When a (11$\bar{2}$0) slab of ordered Cd$_{0.5}$Zn$_{0.5}$O (P3m1) (film 6.7 angstroms in thickness) is calculated with r²SCAN, the ionization potential (IP) is 5.9 eV.
When Ge on the Al site in AlCuNi (P3m1) (Ge doping level: 11.1%) is calculated with PBEsol, the cell parameter a is 2.654 Å, the unit-cell parameter c is 5.970 Å, the mean dopant-site bond length (CN = 12) is 2.590 Å and the ΔV$_{atom}$/V$_{atom}$ is 0.238 %.
When a neutral Pb-on-S antisite (site 1 of 3) in Sn$_{2}$Pb$_{3}$S$_{5}$ (C2/m) (vs. pure elements, 30 atoms/cell) is calculated with PET-OMAD-S (machine-learned potential), the energy of formation is 2.4 eV.
When a (110) slab of zinc-blende aluminum arsenide (F$\bar{4}$3m) (film 6.0 angstroms in thickness) is calculated with r²SCAN, the theoretical min. direct gap is 0.846 eV. In experiments on bulk AlAs (F-43m), the smallest direct gap is 3.02 eV (300 K).
We ran PBE+D3(BJ) on a sheet of Y2Se3 (R-3m) (2 layers) and found that its cleavage energy is 0.3 J m⁻².
We ran SCAN on NaSbSeTe (R3m) and found that its electron band mass is 0.16 m_0.
We ran PBEsol on a neutral O vacancy in alpha-cristobalite SiO2 (P41212) (24-atom cell) (remark: doubtful) and found that its maximum host-atom displacement is 1.012 Å.
We ran PBE on a (101) slab of Ru$_{2}$BaP$_{2}$ (I4/mmm) (film 11.4 angstroms in thickness) and found that its DOS near E$_{F}$ (about ±0.2 eV) is 0.545 states/eV per atom.
We ran PBEsol on a (100) slab of C54-titanium disilicide (film 3.6 angstroms in thickness) and found that its electron work function is 4.0 eV. Measurements on TiSi2 (Fddd) find a work function of 3.95 eV.
We ran r2SCAN+D3(BJ) on a (100) slab of InGa$_{2}$PAs$_{2}$ (I$\bar{4}$m2) (film 8.1 angstroms in thickness) and found that its ionization potential (IP) is 5.1 eV.
We ran LDA on a neutral Te vacancy (next to 3 Nb) in ordered Ta$_{0.5}$Nb$_{0.5}$Te$_{2}$ (P$\bar{6}$m2) (24-atom host supercell) (remark: doubtful) and found that its DOS near E$_{F}$ (about ±0.4 eV) is 0.608 states/eV per atom.
We ran LDA on a sheet of ScFeCl6 (R3) (2 layers) and found that its cleavage energy is 0.2 J m⁻².
We ran LDA on As on the S site (site 3 of 3) in NbWS$_{3}$Te (P3m1) (As doping level: 16.7%) (remark: doubtful) and found that its DOS near E$_{F}$ (about ±0.4 eV) is 0.652 states/eV per atom.
We ran LDA on ZnRbH$_{3}$ (Pm$\bar{3}$m) and found that its atomic volume is 11 A^3/atom.
When a (100) slab of Co$_{2}$Fe$_{3}$Ti (Cmmm) (film 6.0 angstroms in thickness) is calculated with PBE (remark: doubtful), the average nearest-neighbor distance is 2.468 Å, the height difference between the highest and lowest nuclei in the film is 4.204 Å and the minimum nearest-neighbour distance is 2.429 Å.
When a (100) slab of tetragonal hafnia (film 5.4 angstroms in thickness) is calculated with PBE, the EA is 2.2 eV. As measured, HfO2 (phase not stated) has an electron affinity of 2.7 eV.
We ran LDA on P on the S site (site 1 of 3) in ordered MoS$_{1.5}$Se$_{0.5}$ (P3m1) (site fraction 1/12) (remark: doubtful: it includes the strain energy of another functional's geometry) and found that its substitution energy E$_{sub}$ is 1.7 eV.
We ran SevenNet-l3i5 (machine-learned potential) on a neutral V vacancy in Ti2VPt (Fm-3m) (32-atom cell, from the pure elements) and found that its energy of formation is 0.6 eV.
We ran PBE on a (100)-oriented film of tantalum trialuminide (ca. 8 Å thick, outermost aluminum exchanged for gallium) and found that its average nearest-neighbor distance is 2.724 Å, its thickness between the outermost atoms is 6.059 Å and its substituent–host nearest-neighbor distance in the film is 2.731 Å.
We ran r2SCAN+rVV10 on N on the C site (next to 2 Si and 2 Sn) in Sn$_{4}$Si$_{4}$C$_{5}$Ge$_{3}$ (Pm) (site fraction 1/10) and found that its DOS near E$_{F}$ (about ±0.4 eV) is 0.116 states/eV per atom.
When the (001) surface of perovskite MgGeO3 (Pnma) (9.9 Å film) is calculated with LDA, the surface energy γ is 1.7 J m⁻².
When a (100)-oriented film of vanadium dioxide (film thickness ~9 Å) is calculated with r²SCAN, the magnetization M is 0.3 μB per atom.
When the (11-20) surface of TaAl (P-6m2) (8.8 Å film) is calculated with r²SCAN (remark: doubtful: it includes the strain energy of another functional's geometry), the surface energy γ is 2.2 J m⁻².
When MnCrSe$_{2}$ (P$\bar{3}$m1) is calculated with PET-OMat-S (machine-learned potential) (remark: not the ground state), the E$_{f}$ is -0.3 eV per atom.
We ran revPBE on an ultrathin sheet of AsSbCl₃I₃ (remark: doubtful) and found that its ionization potential (IP) is 6.8 eV.
When SnSi$_{2}$CGe$_{2}$ (Cm) is calculated with PET-MAD-S 1.6 (machine-learned potential), the atomic volume is 19 A^3/atom.
We ran HSE06@PBE on a 2D sheet of ordered GaSe$_{0.875}$S$_{0.125}$ (Cm) (1-layer slab) (remark: doubtful) and found that its ionization potential (IP) is 6.4 eV.
We ran LDA on the (001) surface of TiB (Pnma) (9.0 Å film) and found that its DOS near E$_{F}$ (about ±0.2 eV) is 0.741 states/eV per atom.
When ordered Na$_{0.5}$Li$_{0.5}$Ta$_{0.5}$Nb$_{0.5}$O$_{3}$ (R3) is calculated with LAK (remark: doubtful: it includes the strain energy of another functional's geometry), the energy relative to the composition-weighted average of Li$_{2}$TaNbO$_{6}$ and Na$_{2}$TaNbO$_{6}$ in their R3 forms is 13.30 meV/atom.
We ran PBEsol on silver tantalate (R$\bar{3}$c) and found that its atomic volume is 12 A^3/atom. When AgTaO3 (R3c) is measured, the volume is 12.10 Å³/atom (diffraction).
When a (010) slab of ordered Zr$_{0.5}$Ti$_{0.5}$Si (P2$_{1}$/m) (film 7.4 angstroms in thickness) is calculated with PBEsol, the average nearest-neighbor distance is 2.495 Å, the height difference between the highest and lowest nuclei in the film is 5.713 Å and the minimum nearest-neighbour distance is 2.373 Å.
When C on the N site in LiH$_{2}$N (C2) (site fraction 1/8) is calculated with r²SCAN, the net spin magnetisation per cell is 1 μ_B and the maximum local spin moment is 0.417 μ_B.